| Formula | Space group | System | experiment | Functional | Enthalpy of formation [eV per atom] |
|---|---|---|---|---|---|
| orthorhombic iron diselenide | - | - | formation enthalpy = -108.7 kJ/mol (298 K) | vdW-DF2 | -0.24 |
| lacunar spinel GaV4Se8 | F-43m | - | - | revPBE+D3 | -0.71 |
| zircon lutetium orthovanadate | - | - | - | MS2 | -3.04 |
| skutterudite cobalt triarsenide | Im-3 | - | - | HSEsol | -0.34 |
| GdNi | Cmcm | - | formation enthalpy = -60 kJ/mol, or -0.31 eV/atom (298 K, high temperature calorimetry) | MACE-MPA-0 (a learned potential that was trained on PBE), at its own relaxed structure and not DFT's | -0.40 |
| chromite (FeCr2O4) | - | - | formation enthalpy = -1444.7 kJ/mol (chromite, 298 K) | MS2 | -2.03 |
| ZnWO4 (zinc tungstate) | P2/c | - | formation enthalpy = -1235 kJ/mol, or -2.134 eV/atom (298 K) | vdW-DF2 | -2.24 |
| gamma-copper(I) iodide | - | - | formation enthalpy = -67.8 kJ/mol (marshite, 298 K) | BEEF-vdW, with its ensemble's spread | -0.16 |
| NbS2Cl2 | C2/m | - | - | optB86b-vdW | -1.20 |
| RuGa2 | Fddd | - | formation enthalpy = -123 kJ/mol (give or take 0.017, by direct synthesis calorimetry) | r²SCAN-L | -0.38 |
| KH3Se2O6 (potassium trihydrogen selenite) | Pbcn | - | formation enthalpy = -1329.1 kJ/mol (polycrystal, 298.15 K, solution calorimetry) | HSE06 hybrid DFT | -1.05 |
| rock-salt LaS | Fm-3m | - | formation enthalpy = -109 kcal/mol (298 K) | revPBE | -2.09 |
| WAl4 | Cm | on the r2SCAN structure | - | RPA | -0.18 |
| B2 MgAg | Pm-3m | - | formation enthalpy = -36.9 kJ/mol (273 K, tin solution calorimetry) | r2SCAN meta-GGA | -0.21 |
| D024 ZrPd3 | P63/mmc | - | formation enthalpy = -337.6 kJ/mol (powder, direct synthesis calorimetry) | GGA-PBE | -0.83 |
| α-lithium iodate | - | - | formation enthalpy = -120.31 kcal/mol (298 K) | revPBE+D3 | -0.94 |